MoIrCo2 (Ama2) / SevenNet-0 (machine-learned potential) / average volume per atom 12.7 Å^3/atom
Ge3Pt4SiTa4 (Pm) / PET-OMAD-S (machine-learned potential) / average volume per atom 15.5 Å^3/atom
At4BaSr (P-3m1), (2,2) superlattice / r2SCAN+D3(BJ) / average volume per atom 51.8 Å^3/atom
InPt5 (Cmmm) / DFT (PBEsol) / average volume per atom 15.6 Å^3/atom
LuScSe2 (P-6m2), (2,2) superlattice / r2SCAN meta-GGA / average volume per atom 21.4 Å^3/atom
Cl6CuInKRb (R-3m), (2,2) superlattice / MACE-MPA-0 (machine-learned potential) / average volume per atom 26.7 Å^3/atom
MgHgCd2Se4 (P2221), 2 + 2 superlattice / rSCAN / average volume per atom 28.4 Å^3/atom
Ni2Pd2Si (Cmmm), (3,3) superlattice / r2SCAN meta-GGA / average volume per atom 13.4 Å^3/atom
delafossite CuGaO2 (R-3m) / r2SCAN meta-GGA / average volume per atom 10.9 Å^3/atom; vs lab value: volume 11.32 Å³/atom (diffraction)
Pd4Si (Cmmm) / SOGGA / average volume per atom 14.7 Å^3/atom
HfNNb2 (P4/nmm) / HSE06 hybrid DFT / average volume per atom 15.0 Å^3/atom
HfMo2N4TiV4 (Pmn21), (2,2) superlattice / DFT (PBEsol) / average volume per atom 11.4 Å^3/atom
CGeMnZr (P-6m2) / PET-OMat-S (machine-learned potential) / average volume per atom 13.8 Å^3/atom
La2FeRuAl6 (P4/mmm), 1 + 1 superlattice / r2SCAN meta-GGA / average volume per atom 20.0 Å^3/atom
Ag8InSbBi2 (P-4m2), 2 + 2 superlattice / DFT (PBEsol) / average volume per atom 20.3 Å^3/atom
2H-SiC (P63mc) / PBEsol+D3(BJ) / average volume per atom 10.3 Å^3/atom; vs lab value: volume 10.34 Å³/atom (diffraction)
Au2BaP2Sr (Pmm2), (2,2) superlattice / DFT (PBEsol) / average volume per atom 23.7 Å^3/atom
Re2AlGaSi2 (P21/m), 2 + 2 superlattice / HSE06 hybrid DFT / average volume per atom 13.4 Å^3/atom
BaLaLuO2 (Pmmn), (2,2) superlattice / r2SCAN meta-GGA / average volume per atom 30.9 Å^3/atom
post-perovskite magnesium metagermanate / MS0 / average volume per atom 9.1 Å^3/atom; vs lab value: MgGeO3 (C2/c): volume 10.88 Å³/atom (293 K, diffraction)
MoPd4Pt4W (P2/m), (1,1) superlattice / DFT (PBEsol) / average volume per atom 14.7 Å^3/atom
Zr2CN (Pmmn), 2 + 2 superlattice / r2SCAN meta-GGA / average volume per atom 12.6 Å^3/atom
Cr3Ge (P63/mmc) / HSE06 hybrid DFT / average volume per atom 12.0 Å^3/atom
CoFe4MnPt2 (P-6m2), (1,1) superlattice / DFT (PBEsol) (remark: doubtful) / average volume per atom 12.2 Å^3/atom